Calculated properties

formula	symmetry	case	theory	result	measured
V2SiN2S2	P-6m2	O-on-N substitution (3-fold site), under -2.4% of biaxial strain in the (0001) plane (on the ordered crystal's own axes), 1 in 8	GGA-PBE	a 2.948 Å; c 10.30 Å; mean dopant-site bond length (CN = 3) 1.740 Å; relative change in mean atomic volume -1.467 %	-
MgSnSSe	R3m	-	DFT-LDA	a 3.918 Å; c 19.45 Å; density ρ 4.894 g/cm³; average nearest-neighbour interatomic distance 2.714 Å; shortest interatomic contact 2.608 Å	-
C38-type MnAlGe	-	-	GGA-PBEsol	a 3.859 Å; c 5.829 Å; density ρ 5.912 g/cm³; average nearest-neighbour interatomic distance 2.511 Å; shortest interatomic contact 2.504 Å	a = 3.914, c = 5.933 Å (Cu2Sb type), density 5.65 g/cm³ (tetragonal)
SrPtSb	P-6m2	under +0.75% of biaxial strain in the (0001) plane (on the ordered crystal's own axes)	GGA-PBEsol	a 4.545 Å; c 4.395 Å	unstrained SrPtSb (ordered AlB2 type, P-6m2): a = 4.504, c = 4.507 Å
arsenopyrite (FeAsS)	-	-	GGA-PBEsol	a 5.672 Å; b 5.605 Å; c 5.696 Å; density ρ 6.449 g/cm³; average nearest-neighbour interatomic distance 2.231 Å; cell angle beta (conventional cell) 112.1 °	a = 5.761, b = 5.684, c = 5.767 Å (single crystal, 298 K, single-crystal X-ray diffraction, on the paper's own axes), density 6.07 g/cm³ (arsenopyrite, specific gravity)
HfTi7N4	Amm2	S-on-N substitution (site 1 of 3), 1 in 8	r²SCAN	a 6.206 Å; b 7.079 Å; c 7.218 Å; mean dopant-site bond length (CN = 6) 2.274 Å; relative change in mean atomic volume 4.254 %	-
GaAlN2	P1	C-on-N substitution (site 3 of 6), 1 in 12	r²SCAN	a 3.170 Å; b 5.126 Å; c 8.339 Å; mean dopant-site bond length (CN = 4) 1.972 Å; relative change in mean atomic volume 1.460 %	-
InGaTe2	R-3m	Zn-on-Ga substitution, 1 in 7	GGA-PBEsol	a 4.233 Å; c 20.63 Å; mean dopant-site bond length (CN = 6) 2.882 Å; relative change in mean atomic volume -0.654 %	-
CoNiSi2	Pmn21	Sb substituting for Si (site 2 of 2), under -1.5% of biaxial strain in the (100) plane (on the ordered crystal's own axes), 6.25% Sb	GGA-PBEsol	a 3.299 Å; b 5.088 Å; c 5.634 Å; mean dopant-site bond length (CN = 8) 2.524 Å; relative change in mean atomic volume 2.329 %	-
wurtzite ZnTe	P63mc	As substituting for Te, 1 in 18	GGA-PBEsol	a 4.247 Å; c 6.997 Å; mean dopant-site bond length (CN = 4) 2.398 Å; relative change in mean atomic volume -1.503 %	-
BiSbS2I2	Pmn21	-	PBE+D3(BJ)	a 4.101 Å; b 8.440 Å; c 10.19 Å; density ρ 6.110 g/cm³; average nearest-neighbour interatomic distance 2.773 Å; mean interlayer spacing ⟨d⟩ 8.440 Å	-
LaAu	Cmcm	-	r²SCAN	a 3.985 Å; b 11.53 Å; c 4.817 Å; density ρ 10.08 g/cm³; average nearest-neighbour interatomic distance 3.158 Å; shortest interatomic contact 3.142 Å	a = 3.95, b = 11.2, c = 4.78 Å (on the paper's own axes)